{"formula": "CoNi2Fe3", "sg": "P3m1", "xc": "PBEsol", "electronic density of states near the Fermi level (within about 0.2 eV) [states/eV per atom]": 0.870, "spin polarization near EF [%]": -57.95, "maximum local spin moment [μ_B]": 2.613}
{"formula": "lanthanum yttrium nitride (La₃YN)", "sg": "Pm3̄m, #221", "xc": "PBE", "volume [Å^3/atom]": 28.7}
{"formula": "Be₃NBi", "sg": "Pmmm, #47", "xc": "PET-OMat-S (machine-learned potential)", "bulk modulus [GPa]": 94}
{"formula": "antimony telluride", "sg": "R3̄m, #166", "xc": "PBEsol+D3", "volume [Å^3/atom]": 30.5, "experiment": "volume 31.97 Å³/atom (302 K, diffraction)"}
{"formula": "platinum monogermanide", "sg": "P6₃/mmc, #194", "xc": "r2SCAN", "volume [Å^3/atom]": 17.1, "experiment": "PtGe (Pnma): volume 16.14 Å³/atom (diffraction)"}
{"formula": "zinc blende SiGe", "xc": "HSE06", "calculated Eg^dir [eV]": 2.621}
{"formula": "CdGeAs₄P₂", "sg": "P6̄m2, #187", "case": "3 GPa", "xc": "revPBE", "remark": "doubtful", "electronic density of states near the Fermi level (within about 0.2 eV) [states/eV per atom]": 0.316}
{"formula": "HfTi₃CN", "sg": "Amm2, #38", "xc": "PBEsol", "calculated Eg [eV]": 0.00}
{"formula": "cadmium zinc sulfide (CdZnS₂)", "sg": "P3m1, #156", "case": "+2% biaxial strain parallel to (0001)", "xc": "PBEsol", "strain energy per atom [meV per atom]": 5.489, "mean in-plane normal stress in the tension-positive convention [GPa]": 2.146}
{"formula": "PtCu2O4", "sg": "I41/a", "xc": "PET-MAD-S 1.6 (machine-learned potential)", "frequency of the lowest Γ-point optical mode (negative values denote imaginary frequencies) [cm⁻¹]": 104.9}
{"formula": "NbSi5C6", "sg": "P3m1", "xc": "PBE", "ρ [g/cm³]": 3.796, "average nearest-neighbor distance [Å]": 1.917, "a-axis length [Å]": 3.131, "cell length c [Å]": 15.74, "average Nb-site bond length (4 nearest neighbors) [Å]": 2.080}
{"formula": "Cd₂SnSe₂Te", "sg": "I4/mmm, #139", "xc": "MACE-MPA-0 (machine-learned potential)", "frequency of the lowest Γ-point optical mode (negative values denote imaginary frequencies) [cm⁻¹]": -38.17}
{"formula": "SiIn", "sg": "F4̄3m, #216", "xc": "LDA", "remark": "doubtful", "ρ [g/cm³]": 4.516}
{"formula": "Heusler Co₂FeIn", "sg": "Fm3̄m, #225", "xc": "revPBE", "volume [Å^3/atom]": 13.6, "experiment": "volume 11.67 Å³/atom (diffraction)"}
{"formula": "sodium lithium silver telluride (NaLiAg₂Te₂)", "sg": "P3̄m1, #164", "xc": "PBE", "direction-averaged hole mass mh (harmonic mean) [m_0]": 0.186}
{"formula": "ZrMoRuAu intermetallic", "sg": "F4̄3m, #216", "case": "2 GPa", "xc": "SCAN", "electronic density of states near the Fermi level (within about 0.2 eV) [states/eV per atom]": 1.140, "avg. Fermi velocity vF [10⁵ m/s]": 2.301}
{"formula": "cobalt nickel silicide (Co₃Ni₂Si₁₀)", "sg": "Immm, #71", "xc": "GFN1-xTB (tight binding)", "volume [Å^3/atom]": 14.1}
{"formula": "NbOS", "case": "two-dimensional (2D) nanosheet, +2.4% equibiaxial in-plane strain", "xc": "PBE", "electronic density of states near the Fermi level (within about 0.2 eV) [states/eV per atom]": 1.191, "strain energy per atom [meV per atom]": 19.05, "avg. in-plane σ2D (tension > 0) [N/m]": 4.366}
{"formula": "LiHTa₂O₆", "sg": "R3, #146", "xc": "PBEsol", "formation energy per atom [eV atom⁻¹]": -2.30}
{"formula": "chromium vanadium molybdenum nitride (CrVMoN₃)", "sg": "P3m1, #156", "case": "4.5 GPa", "xc": "PBE", "remark": "doubtful", "volume [Å^3/atom]": 9.1}
{"formula": "potassium lead tin chloride (K₂PbSnCl₆)", "sg": "P4/mmm, #123", "xc": "PBEsol", "calculated Eg [eV]": 1.02}
{"formula": "tungsten disulfide", "case": "two-dimensional (2D) nanosheet, +0.8% equibiaxial in-plane strain", "xc": "r2SCAN", "ionization potential [eV]": 5.83}
{"formula": "wurtzite GaN", "sg": "P63mc", "xc": "GFN1-xTB (tight binding)", "G_VRH [GPa]": 52.88, "Hill Young's modulus EH [GPa]": 134.2, "elastic constant C11 [GPa]": 175.0, "elastic constant C12 [GPa]": 63.93, "elastic constant C13 [GPa]": 48.77, "elastic constant C33 [GPa]": 200.3, "experiment": "shear modulus 121 GPa (wurtzite, single crystal, indentation), Young's modulus 305 GPa (hexagonal, Voigt average of measured single-crystal stiffnesses), C11 359.4 GPa (wurtzite, single crystal, 303 K, resonant ultrasound spectroscopy with laser-Doppler interferometry), C12 145 GPa (wurtzite), C13 106 GPa (single crystal, 300 K), C33 398 GPa (wurtzite)"}
{"formula": "Ba₂SrZr₂SnO₉", "sg": "P3m1, #156", "case": "16 GPa", "xc": "PET-OMat-S+D3(BJ) (machine-learned potential)", "volume [Å^3/atom]": 13.3}